Task: estimate the HSE06@PBE result for thortveitite-type Cd2As2O7 (space group C2/m) (-0.75% biaxial strain in the (001) plane).
Answer: theoretical Eg 3.25 eV

Q: What does Stillinger-Weber (force field) give for CdHgSSe (space group R3m) (-1.5% uniaxial strain along [0001])?
A: The strain energy is 1.525 meV per atom and the uniaxial normal stress (compression negative) is -1.228 GPa.

Q: What does PBEsol give for LaBiAl2O6 (space group I-42m) (+0.75% uniaxial strain along [100])?
A: The average electron effective mass is 0.30 m0.

Task: estimate the PBE+U result for Ag2ZnMn3O8 (space group R-3m).
Answer: largest on-site spin moment 3.410 μB

Task: estimate the PBEsol+SOC result for half-Heusler MgCuBi.
Answer: elastic stiffness c44 32.72 GPa, ν (Hill average) 0.294, longitudinal wave velocity of the polycrystalline aggregate 3.617 km/s, isotropic aggregate VS 1.955 km/s and Debye temperature from elastic constants 234.3 K

Q: What does PET-OMAD-S (machine-learned potential) give for Zr4AlInN2 (space group P-6m2, hexagonal)?
A: The volume is 16.6 Å3/atom.

Q: What does PBEsol give for Zn2SiGeSb4 (space group Pc, monoclinic)?
A: The volume is 27.6 Å3/atom.

Task: estimate the r2SCAN result for TiPtSi (space group Pnma) (-4.5% biaxial strain in the (001) plane).
Answer: strain energy 71.27 meV per atom and mean in-plane stress σ∥ (positive = tensile) -18.28 GPa

Task: estimate the PBE result for PtAu (space group P-6m2, hexagonal) (under biaxial strain of +2.25% in the (0001) plane, other dimensions fixed).
Answer: ⟨vF⟩ 6.669 10⁵ m/s

Q: What does PBE give for SnMoO5 (space group Pm, monoclinic)?
A: The average electron effective mass is 0.50 m0.

Q: What does r²SCANh give for Rb2SrBaBr6 (space group P21/c, monoclinic)?
A: The theoretical lowest direct band-gap energy E_dir is 5.673 eV.

Task: estimate the PET-OMAD-S (machine-learned potential) result for Sc3GaN4 (space group Pm-3m, cubic) (at the lattice parameters of Sc3InN4).
Answer: longitudinal wave velocity of the polycrystalline aggregate 8.280 km/s, isotropic aggregate VS 5.143 km/s and Debye temperature from elastic constants 747.1 K

Task: estimate the SevenNet-0 (machine-learned potential) result for HfSi2GeO8 (space group Cm).
Answer: volume 10.9 Å3/atom

Q: What does SevenNet-0 (machine-learned potential) give for Ca2AlTaO6 (space group P4/mmm, tetragonal)?
A: The bulk modulus B is 181 GPa.

Task: estimate the PBE result for RhCo6Ni5 (space group P3m1, trigonal) (+1.6% axial strain in the [0001] direction).
Answer: lattice constant a 2.522 angstrom, lattice parameter c 24.77 angstrom, mass density 9.125 g/cm³, mean nearest-neighbour distance 2.490 angstrom, minimum first-shell distance around Rh 2.522 angstrom and maximum distance from Rh to its first-shell neighbors 2.655 angstrom

Task: estimate the r2SCAN result for PbSiGe2 (space group P3m1, trigonal) (uniaxially strained by -2.25% along [0001], zero transverse strain).
Answer: density of states within about 0.2 eV of the Fermi energy 0.087 states/eV per atom, strain energy 5.356 meV per atom and uniaxial normal stress (compression negative) -2.974 GPa

Q: What does PBE give for Nb3Te4 (space group P63/m)?
A: The formation energy per atom is -0.48 eV per atom.

Task: estimate the PET-OMat-S (machine-learned potential) result for LaCeAl2Sn2 (space group P-6m2, hexagonal).
Answer: bulk modulus B 56 GPa

Task: estimate the rigid-ion Morse (force field) result for ZrTiO4 (space group I41/amd, tetragonal) (under biaxial strain of +0.5% in the (100) plane).
Answer: strain energy 0.488 meV per atom and mean in-plane stress σ∥ (positive = tensile) 1.192 GPa

Task: estimate the r²SCAN+rVV10 result for a sheet of GeBiSbTe4 (remark: doubtful).
Answer: conduction band minimum below the vacuum level 4.32 eV

Task: estimate the LDA result for HfNiSi2 (space group Pmn21, orthorhombic).
Answer: density of states within about 0.2 eV of the Fermi energy 0.294 states/eV per atom

Q: What does PET-OMat-S (machine-learned potential) give for CaAl2Si2 (space group P-3m1, trigonal)?
A: The volume is 21.2 Å3/atom.
Measurements on it find a volume of 21.11 Å³/atom (diffraction).

Q: What does PET-OMat-S (machine-learned potential) give for La2FeMnO6 (space group Fm-3m)?
A: The volume is 12.1 Å3/atom.

Task: estimate the PBEsol result for Bi2RuFeO6 (space group R3, rhombohedral).
Answer: volume 12.1 Å3/atom

Task: estimate the LDA result for ZrI4 (space group P2/c, monoclinic).
Answer: directionally averaged hole effective mass (harmonic mean) 0.662 m0

Task: estimate the PET-OMat-S (machine-learned potential) result for AlSc4N5 (space group I4/m, tetragonal).
Answer: lowest zone-centre optic mode frequency (negative when imaginary) -30.92 cm-1

Task: estimate the PBE result for CrMnAs2 (space group Pmc21, orthorhombic).
Answer: largest on-site spin moment 1.933 μB

Task: estimate the r²SCAN+D4 result for Al4TeSe2S (space group P3m1) (+2.25% shear strain between [1-100] and [11-20]).
Answer: theoretical lowest direct band-gap energy E_dir 1.750 eV

Task: estimate the LDA result for FeB-type HfSi (space group Pnma).
Answer: volume 16.4 Å3/atom
When it is measured, the volume is 16.97 Å³/atom (diffraction).

Task: estimate the BLYP result for AlZn (space group Pmma, orthorhombic) (remark: doubtful: it relaxed to a cell whose proportions differ from the given one's by over 8%).
Answer: lowest zone-centre optic mode frequency (negative when imaginary) -33.35 cm-1

Q: What does PBE give for Cu2MnGaSe4 (space group I-4, tetragonal) (under biaxial strain of +1.6% in the (001) plane)?
A: The theoretical Eg is 0.00 eV.

Task: estimate the PBE0 result for KBiHf2O6 (space group P4/mmm, tetragonal).
Answer: theoretical lowest direct band-gap energy E_dir 4.906 eV